Q: What does r²SCAN+D4 give for GeTe (No. 63)?
A: The shear modulus is 15 GPa and the Young's modulus is 38 GPa.
Measurements on GeTe (R3m) find a shear modulus of 23.4 GPa (ultrasonic pulse-echo time of flight). Measurements on GeTe (rhombohedral, R3m) find a Young's modulus of 58.5 GPa (ceramic, 300 K, derived from ultrasonic sound velocities).